Computed values

When BaSrTi2O6 (Cm) is calculated with AM05, the volume is 12.4 Å³ per atom.

We ran DFT (PBE) on B1 ScN and found that its volume is 11.4 Å³ per atom. Experiment gives ScN (Fm-3m) a volume of 10.94 Å³/atom (diffraction).

We ran DFT (PBEsol) on ordered Ge0.3Si0.7 (R3m, No. 160) and found that its hole mass (harmonic mean over directions) is 0.174 m_e.

When Na2VMoO4 (C2/m) (+3% biaxial strain in the (010) plane, other dimensions held) is calculated with DFT (PBEsol) (remark: doubtful), the calculated band gap is 0.00 eV.

We ran DFT (r2SCAN) on GdScTe2 (R-3m, No. 166) ([1-100] axis strained uniaxially by +1.6%) and found that its magnetic moment is 1.74 μB per atom.

When VRuO4 (Cmmm, No. 65) (fixed NbRuO4 cell) is calculated with DFT (PBE), the density of states within about 0.2 eV of the Fermi level is 0.962 states/eV per atom and the largest spin moment on one atom is 0.002 μB.

When Sr6GaAs5 (P6_3/mcm, No. 193) is calculated with PET-OMAD-S (machine-learned potential), the shear modulus (Hill average) is 19.37 GPa, the Young's modulus (Hill average) is 47.84 GPa, the elastic constant C11 is 58.41 GPa, the elastic constant C12 is 14.64 GPa, the elastic constant C13 is 16.68 GPa and the elastic constant C33 is 57.94 GPa.

We ran DFT (PBEsol) on NaLiV2O6 (C2/c, No. 15) ((001) plane strained biaxially by -1%) and found that its calculated band gap is 3.09 eV.

When NbAs (I4_1md, No. 109) is calculated with revTPSS, the volume is 17.3 Å³ per atom. Experimentally, it has a volume of 17.39 Å³/atom (diffraction).

We ran DFT (LDA) on SnReSSe3 (P3m1, No. 156) ((0001) plane strained biaxially by -3%) and found that its density of states within about 0.2 eV of the Fermi level is 0.666 states/eV per atom.

When YHfCoNi (Pmc21) is calculated with DFT (PBE), the volume is 17.8 Å³ per atom.

We ran CHGNet 0.3.0 (machine-learned potential) on CsMoF3 (Pm-3m, No. 221) and found that its longitudinal speed of sound in a polycrystal is 4.488 km/s, its transverse speed of sound in a polycrystal is 2.042 km/s and its elastic Debye temperature is 254.0 K.

We ran revPBE on HfVSiGe (Pmm2, No. 25) and found that its density of states within about 0.2 eV of the Fermi level is 0.676 states/eV per atom.

We ran DFT (r2SCAN) on Ca2PF (P-3m1, No. 164) and found that its calculated band gap is 0.72 eV.

We ran DFT (PBE) on Pb2ZnReO6 (Fm-3m, No. 225) and found that its calculated band gap is 0.00 eV.

When Ga3YN4 (P-43m, No. 215) is calculated with DFT (PBE), the calculated smallest direct gap is 1.922 eV.